Formula; Symmetry; Case; Theory; Remark; Result; measured
MgO; -; (001) surface plane, 12.7 Å film; DFT (LDA); -; calculated band gap 3.80 eV; bulk MgO (magnesia, Fm-3m): band gap = 7.8 eV
PdAg3; I4/mmm; -; DFT-PBEsol; -; "density of states within about 0.2 eV of the Fermi level 0.297 states/eV per atom; mean Fermi velocity 9.831 10⁵ m/s"; -
PbSiC2; P3m1; -; DFT (r2SCAN); -; "shear modulus (Hill average) 101.1 GPa; Young's modulus (Hill average) 246.8 GPa; elastic constant C11 292.8 GPa; elastic constant C12 79.60 GPa; elastic constant C13 51.29 GPa; elastic constant C33 379.3 GPa"; -
rhombohedral PbZnSe2; No. 160; -; PET-MAD-S 1.6+D3(BJ) (machine-learned potential); -; volume 28.8 Å³/atom; -
tetragonal Zn5S4Se; No. 82; aluminum at the zinc position (AlZn) (next to 4 S), 1 in 15; DFT-PBE; -; "calculated widest gap near the Fermi level 1.770 eV; calculated gap between filled and empty levels 0.000 eV"; -
tetragonal Hg2ZnSeTe2; No. 119; (100) surface plane, 9.0 Å film; SevenNet-0+D3(BJ) (machine-learned potential); -; surface energy 0.29 J/m2; -
bromellite (BeO); -; -; DFT (LDA); doubtful: it includes the strain energy of another functional's geometry; formation energy -3.05 eV/atom; formation enthalpy = -609.4 kJ/mol (bromellite, 298.15 K)
monoclinic Zr2Ta5C7; No. 12; neutral vacancy on the carbon sublattice (VC) (site 2 of 4), 28-atom cell, from the pure elements; DFT-PBEsol; -; formation energy 0.57 eV; -
hexagonal CdZnPF; No. 187; selenium at the phosphorus position (SeP), 1 in 8; DFT (LDA); -; "lattice constant a 4.038 Å; lattice constant c 5.089 Å; mean distance from the doped site to its 5 nearest neighbours 2.531 Å; change in volume per atom 1.487 %"; -
orthorhombic Na2Li2AgCl3Br2; No. 44; -; DFT (r2SCAN); -; "mean electronic relative permittivity 3.086; long-wavelength refractive index (mean over directions) 1.757"; -
Fe4Co; C2/c; (001) surface, 4.4 Å film; DFT-PBEsol; doubtful; surface energy 4.03 J/m2; -
Mg2SnSiN4; C2; neutral Mg-on-Si antisite, 32-atom cell; DFT-PBEsol; doubtful; net spin moment of the cell 2 μB; -
tetragonal RbKBrI; No. 123; -; DFT-PBE; -; "lattice constant a 4.995 Å; lattice constant c 7.186 Å"; -
Sn2SiGeS4Se4; C2; -; DFT-PBEsol; -; "longitudinal speed of sound in a polycrystal 2.766 km/s; transverse speed of sound in a polycrystal 1.596 km/s; elastic Debye temperature 176.5 K"; -
trigonal Hf2S3Se; No. 156; neutral sulfur antisite on the selenium site (SSe), 24-atom cell; PBE+D3(BJ); doubtful; density of states within about 0.4 eV of the Fermi level 0.170 states/eV per atom; -
tetragonal CrAu4; No. 87; (110) surface plane, 4.6 Å film; PW91; -; work function 5.15 eV; -
rhombohedral GaAlO3; No. 161; (11-20) surface plane, 9.8 Å film; DFT-PBEsol; -; ionization potential 7.11 eV; -
orthorhombic ZnSb; -; (010) surface plane, 3.8 Å film; DFT-PBEsol; -; ionization potential 4.64 eV; -
trigonal SnPtS2Se2; No. 156; niobium at the tin position (NbSn), 1 in 4; r²SCAN+D3(BJ); -; substitution energy -1.37 eV; -
hexagonal Na3Bi; No. 194; (0001) surface plane, 5.6 Å film; r²SCAN+rVV10+SOC; doubtful: it includes the strain energy of another functional's geometry; surface energy 0.40 J/m2; -
rhombohedral SrPtZnGa; No. 160; (11-20) surface plane, 6.5 Å film; PET-OMat-S (machine-learned potential); -; surface energy 0.72 J/m2; -
tetragonal In2GaP3; No. 119; (100) surface plane, 6.1 Å film; PBE+D3(BJ); doubtful: it includes the strain energy of another functional's geometry; surface energy 0.91 J/m2; -
monoclinic TiGe2O6; No. 5; -; DFT-PBEsol; -; "lattice constant a 9.522 Å; lattice constant b 4.969 Å; lattice constant c 5.781 Å; density 3.511 g/cm³; mean distance to the nearest neighbour 1.769 Å; β of the conventional cell 91.34 °"; -
monoclinic CoNiSe4; No. 10; -; DFT-PBEsol; without LO-TO splitting; highest zone-center phonon 245 cm-1; -
monoclinic HgGaAlTe4; No. 5; -; DFT-PBE; -; electron effective mass 0.12 m_e; -
ReS2TaTe2; Imm2, orthorhombic; neutral sulfur-on-rhenium antisite, 24-atom cell, chemical potentials of the pure elements; DFT-PBE; doubtful: it includes the strain energy of another functional's geometry; formation energy 1.97 eV; -
FeSi-type RuSi; No. 198; germanium at the silicon position (GeSi), 1 in 16; WC; -; "calculated widest gap near the Fermi level 0.211 eV; calculated gap between filled and empty levels 0.211 eV"; undoped RuSi (P213): band gap = 0.26 eV (electrical transport)
tetragonal CoCu2; No. 139; -; PET-OMat-S (machine-learned potential); -; formation energy 0.12 eV/atom; -
SiH; P-3m1; sheet, 1 layer; rev-vdW-DF2; -; electron affinity 3.09 eV; -
L12 NbCo3; No. 221; (111) surface plane, 8.3 Å film; SevenNet-l3i5 (machine-learned potential); -; surface energy 1.76 J/m2; -
orthorhombic In2BrI; No. 38; sheet, 1 layer; rev-vdW-DF2; -; formation energy -0.67 eV/atom; -
1T-TiSe2; -; -; r²SCAN+D3(BJ); -; "lattice constant a 3.538 Å; lattice constant c 6.042 Å"; a = 3.54 Å